r2SCAN+U gives manganese monoxide in Cmc21 an atomic volume of 13.2 Å^3/atom. When MnO (Fm-3m) is measured, the volume is 10.97 Å³/atom (diffraction).
DFT (r2SCAN) predicts that KZnMoF6 in P4/nmm has an atomic volume of 15.2 Å^3/atom.